According to DFT (r2SCAN), ordered Mg₀.₅Zn₀.₅MoO₄ [P2] (strained +0.75% in shear between [010] and [001]) (remark: doubtful) has a hole effective mass (harmonic mean over directions) of 2.384 m_e.
According to r²SCAN+D3(BJ), C₈H₃₂N₄O₁₆P₄ [I4̄] has a mean atomic volume of 9 Å³/atom.
At the MS0 level, Nb2Rh2TlSb [I-42d] shows a formation enthalpy of -0.4 eV atom⁻¹.
According to DFT (LDA), Al2 Cr1 Fe5 [I4/mmm] has a net magnetization of 0.4 Bohr magnetons per atom.
According to hybrid DFT (HSE06), Cu4 W1 [I4/m] has a computed band gap Eg of 0.0 eV.
At the DFT (LDA) level, C₂₄H₁₂B₂N₄S₄ [P1̄] shows a mean atomic volume of 11 Å³/atom. In experiments on C24H12B2N4S4 (P-1), the volume is 12.53 Å³/atom (173 K, diffraction).
At the DFT (r2SCAN) level, Co2Pd2Pt3 [Imm2] shows a net magnetization of 0.9 Bohr magnetons per atom.
According to SevenNet-0 (machine-learned potential), Cd3Ga3Si2SbO14 [P321] has a formation enthalpy of -1.9 eV atom⁻¹.
According to rev-vdW-DF2, Nb1 Se4 Zr1 [P2/m] (ε_[001] = +3%, uniaxial) has a near-Fermi-level density of states (DOS, window half-width ≈ 0.2 eV) of 0.457 states/eV per atom, an energy relative to the unstrained structure of 6.746 meV atom⁻¹ and a uniaxial tensile stress (negative in compression) of 3.209 GPa.
At the HSEsol level, Ag1 La1 O8 S1 Se1 [P3m1] shows a computed minimum direct band gap of 4.883 eV.
At the MACE-MPA-0 (machine-learned potential) level, As1 Au1 N2 Ti4 [P6̄m2] shows a formation enthalpy of -1.2 eV atom⁻¹.
At the DFT (PBEsol) level, Ni3Ag5 [Cmmm] (spins ferromagnetic) shows a computed band gap Eg of 0.0 eV.